r2SCAN+DMFT at 600 K with a fixed double counting, paramagnetic run on Sc3Rh4TiTe4 (space group No. 215), double counting: fixed, bands: r2scan, kelvin: 600 finished: DMFT bandgap Eg in the PM phase = 0.0 eV, mass enhancement m*/m from DFT+DMFT = 1.29, Sommerfeld constant per formula unit calculated within DMFT = 37.3 mJ/(mol K²), largest persistent on-site moment along one axis in the paramagnetic DMFT solution = 0.66 Bohr magnetons, largest DMFT instantaneous on-site magnetic moment (z component) = 1.60 Bohr magnetons
PBEsol+DMFT at 600 K with a fixed double counting, paramagnetic run on Ti4V7Al (space group No. 164), double counting: fixed, bands: pbesol, kelvin: 600 finished: DMFT bandgap Eg in the PM phase = 0.0 eV, mass enhancement m*/m from DFT+DMFT = 1.77, Sommerfeld constant per formula unit calculated within DMFT = 105.7 mJ/(mol K²), largest persistent on-site moment along one axis in the paramagnetic DMFT solution = 1.38 Bohr magnetons, largest DMFT instantaneous on-site magnetic moment (z component) = 2.33 Bohr magnetons
r2SCAN+DMFT at 600 K with a fixed double counting, paramagnetic run on CoPd4Cu3 (space group No. 229), double counting: fixed, bands: r2scan, kelvin: 600 finished: DMFT bandgap Eg in the PM phase = 0.0 eV, largest persistent on-site moment along one axis in the paramagnetic DMFT solution = 1.92 Bohr magnetons, largest DMFT instantaneous on-site magnetic moment (z component) = 2.01 Bohr magnetons
PBEsol+DMFT at 600 K with a fixed double counting, paramagnetic run on Mg4Ti3VN8 (space group R-3m), double counting: fixed, bands: pbesol, kelvin: 600 finished: DMFT bandgap Eg in the PM phase = 0.0 eV, mass enhancement m*/m from DFT+DMFT = 1.47, Sommerfeld constant per formula unit calculated within DMFT = 16.4 mJ/(mol K²), largest persistent on-site moment along one axis in the paramagnetic DMFT solution = 0.55 Bohr magnetons, largest DMFT instantaneous on-site magnetic moment (z component) = 1.68 Bohr magnetons
r2SCAN+DMFT at 600 K with a fixed double counting, paramagnetic run on Sr2NiPd3 (space group No. 166), double counting: fixed, bands: r2scan, kelvin: 600 finished: DMFT bandgap Eg in the PM phase = 0.0 eV, mass enhancement m*/m from DFT+DMFT = 1.19, Sommerfeld constant per formula unit calculated within DMFT = 6.7 mJ/(mol K²), largest persistent on-site moment along one axis in the paramagnetic DMFT solution = 0.10 Bohr magnetons, largest DMFT instantaneous on-site magnetic moment (z component) = 0.89 Bohr magnetons
r2SCAN+DMFT at 600 K with a fixed double counting, paramagnetic run on filled skutterudite BaFe4Sb12, double counting: fixed, bands: r2scan, kelvin: 600 finished: DMFT bandgap Eg in the PM phase = 0.0 eV [experimental value: BaFe4Sb12 (filled skutterudite, Im-3): band gap 0 eV (a metal, no gap)]
r2SCAN+DMFT at 600 K with a fixed double counting, paramagnetic run on Y2Fe2C (space group No. 166), double counting: fixed, bands: r2scan, kelvin: 600 finished: DMFT bandgap Eg in the PM phase = 0.0 eV, largest persistent on-site moment along one axis in the paramagnetic DMFT solution = 0.74 Bohr magnetons, largest DMFT instantaneous on-site magnetic moment (z component) = 1.97 Bohr magnetons
r2SCAN+DMFT at 600 K, paramagnetic run on CrTi3N4 (space group Pm-3m), double counting: following, bands: r2scan, kelvin: 600 finished: DMFT bandgap Eg in the PM phase = 0.0 eV, largest persistent on-site moment along one axis in the paramagnetic DMFT solution = 1.60 Bohr magnetons, largest DMFT instantaneous on-site magnetic moment (z component) = 2.16 Bohr magnetons
PBEsol+DMFT at 600 K with a fixed double counting, paramagnetic run on Cr4ZnGaC2 (space group No. 194), double counting: fixed, bands: pbesol, kelvin: 600 finished: DMFT bandgap Eg in the PM phase = 0.0 eV, mass enhancement m*/m from DFT+DMFT = 1.76, Sommerfeld constant per formula unit calculated within DMFT = 36.5 mJ/(mol K²), largest persistent on-site moment along one axis in the paramagnetic DMFT solution = 0.88 Bohr magnetons, largest DMFT instantaneous on-site magnetic moment (z component) = 2.18 Bohr magnetons
r2SCAN+DMFT at 600 K with a fixed double counting, paramagnetic run on PdVSe4 (space group No. 166), double counting: fixed, bands: r2scan, kelvin: 600 finished: DMFT bandgap Eg in the PM phase = 0.0 eV, largest persistent on-site moment along one axis in the paramagnetic DMFT solution = 0.88 Bohr magnetons, largest DMFT instantaneous on-site magnetic moment (z component) = 1.93 Bohr magnetons
PBEsol+DMFT at 600 K with J = 0.5 eV and a fixed double counting, paramagnetic run on YCr2Si2 (space group No. 139), j: 0.5, double counting: fixed, bands: pbesol, kelvin: 600 finished: DMFT bandgap Eg in the PM phase = 0.0 eV, mass enhancement m*/m from DFT+DMFT = 1.87, Sommerfeld constant per formula unit calculated within DMFT = 40.1 mJ/(mol K²), largest persistent on-site moment along one axis in the paramagnetic DMFT solution = 0.94 Bohr magnetons, largest DMFT instantaneous on-site magnetic moment (z component) = 2.11 Bohr magnetons
r2SCAN+DMFT at 600 K with a fixed double counting, paramagnetic run on Fe5SiB2 (space group I4/mcm), double counting: fixed, bands: r2scan, kelvin: 600 finished: DMFT bandgap Eg in the PM phase = 0.0 eV, largest DMFT instantaneous on-site magnetic moment (z component) = 1.86 Bohr magnetons [experimental value: Fe5SiB2 (I4/mcm): band gap 0 eV (metallic, no gap)]
PBEsol+DMFT at 600 K with a fixed double counting, paramagnetic run on Pd5Se2 (space group No. 15) finished: DMFT bandgap Eg in the PM phase = 0.0 eV, mass enhancement m*/m from DFT+DMFT = 1.09, Sommerfeld constant per formula unit calculated within DMFT = 8.5 mJ/(mol K²), largest DMFT instantaneous on-site magnetic moment (z component) = 0.78 Bohr magnetons, largest persistent on-site moment along one axis in the paramagnetic DMFT solution = 0.04 Bohr magnetons
PBEsol+DMFT at 600 K with a fixed double counting, paramagnetic run on Fe3NS2 (space group No. 36), double counting: fixed, bands: pbesol, kelvin: 600 finished: DMFT bandgap Eg in the PM phase = 0.0 eV, largest persistent on-site moment along one axis in the paramagnetic DMFT solution = 2.83 Bohr magnetons, largest DMFT instantaneous on-site magnetic moment (z component) = 3.06 Bohr magnetons
PBEsol+DMFT at 600 K with a fixed double counting, paramagnetic run on Hf3Mn3C (space group No. 227), double counting: fixed, bands: pbesol, kelvin: 600 finished: DMFT bandgap Eg in the PM phase = 0.0 eV, largest persistent on-site moment along one axis in the paramagnetic DMFT solution = 2.26 Bohr magnetons, largest DMFT instantaneous on-site magnetic moment (z component) = 2.93 Bohr magnetons
r2SCAN+DMFT at 600 K with a fixed double counting, paramagnetic run on Ti3Ni4P4 (space group No. 6) finished: DMFT bandgap Eg in the PM phase = 0.0 eV, mass enhancement m*/m from DFT+DMFT = 1.18, Sommerfeld constant per formula unit calculated within DMFT = 6.3 mJ/(mol K²), largest DMFT instantaneous on-site magnetic moment (z component) = 1.59 Bohr magnetons, largest persistent on-site moment along one axis in the paramagnetic DMFT solution = 0.06 Bohr magnetons